At the r2SCAN level, L12 ScAl3 shows a volume of 17.1 Å³ per atom. At the r2SCAN level, Cr3Si (Pm-3n) shows a volume of 11.5 Å³ per atom. When it is measured, the volume is 11.81 Å³/atom (diffraction). At the PBE level, Nb4FeSi (P4/mcc, no. 124) shows a volume of 16.2 Å³ per atom. At the HSE06 level, KLuO2 (R-3m, no. 166) shows a volume of 15.4 Å³ per atom. At the r²SCAN+rVV10 level, Ca2BiBr (R-3m, no. 166) shows a volume of 32.2 Å³ per atom. At the r²SCAN+D4 level, TiNBr (R-3m) shows a volume of 16.3 Å³ per atom. Experimentally, TiNBr (Pmmn) has a volume of 18.26 Å³/atom (diffraction). According to r2SCAN, CuZn3 (P63/mmc, no. 194) has a volume of 13.1 Å³ per atom. According to r²SCAN+rVV10, TlLaTe2 (R-3m, no. 166) has a volume of 37.5 Å³ per atom. At the PBEsol level, Sc2Pt3Si2 (Pbam, no. 55) shows a volume of 15.8 Å³ per atom. Experiment gives it a volume of 15.87 Å³/atom (298 K, diffraction). At the r2SCAN level, CaSnF6 (Fm-3m, no. 225) shows a volume of 18.7 Å³ per atom. According to r2SCAN, monoclinic ScOF (P21/c) has a volume of 11.4 Å³ per atom. Experimentally, it has a volume of 11.46 Å³/atom (diffraction). At the r²SCAN+rVV10 level, K4BeP2 (R-3m, no. 166) shows a volume of 31.6 Å³ per atom. Measurements on it find a volume of 32.36 Å³/atom (diffraction). According to r2SCAN, L10 PtHg has a volume of 17.6 Å³ per atom. In the lab, PtHg (P4/mmm) shows a volume of 16.88 Å³/atom (diffraction). According to r2SCAN, Heusler Ni2HfAl (Fm-3m) has a volume of 13.8 Å³ per atom. At the r²SCAN+rVV10 level, Sr2BiBr (R-3m, no. 166) shows a volume of 37.0 Å³ per atom. At the r²SCAN+rVV10 level, KSbS2 (R-3m, no. 166) shows a volume of 25.7 Å³ per atom. At the r2SCAN level, BaZnAl3 (I4mm) shows a volume of 22.7 Å³ per atom. According to PBE, Y3Al (P63/mmc) has a volume of 27.2 Å³ per atom. At the r2SCAN level, Cs2GeF6 (Fm-3m, no. 225) shows a volume of 20.1 Å³ per atom. When it is measured, the volume is 20.18 Å³/atom (diffraction). According to r2SCAN, NaZnSb (P4/nmm) has a volume of 24.2 Å³ per atom. In the lab, it shows a volume of 24.61 Å³/atom (diffraction). According to BEEF-vdW, YAgZnP2 (P3m1, no. 156) has a volume of 19.8 Å³ per atom. According to r²SCAN+rVV10, monoclinic NaSbS2 (C2/c, no. 15) has a volume of 23.6 Å³ per atom. In the lab, NaSbS2 (P-1) shows a volume of 23.95 Å³/atom (diffraction). According to PBEsol, Nb3Tl (Pm-3n, no. 223) has a volume of 18.4 Å³ per atom. When it is measured, the volume is 18.58 Å³/atom (diffraction). According to r²SCAN+rVV10, Cs2LiLuBr6 (Fm-3m, no. 225) has a volume of 32.2 Å³ per atom. According to r2SCAN, Zr2AgH2 (I4/mmm, no. 139) has a volume of 13.6 Å³ per atom. At the r2SCAN level, L10 PtZn shows a volume of 14.2 Å³ per atom. As measured, it has a volume of 14.40 Å³/atom (diffraction). At the PBE level, La3In (P63/mmc) shows a volume of 32.9 Å³ per atom. When La3In (Pm-3m) is measured, the volume is 32.88 Å³/atom (diffraction). At the HSE06 level, alpha-LiGaO2 (R-3m, no. 166) shows a volume of 8.8 Å³ per atom. As measured, LiGaO2 (Pna21) has a volume of 10.75 Å³/atom (diffraction). According to r2SCAN, SrAgP (P63/mmc) has a volume of 23.3 Å³ per atom. In experiments on SrAgP (P63/mmc), the volume is 23.09 Å³/atom (diffraction).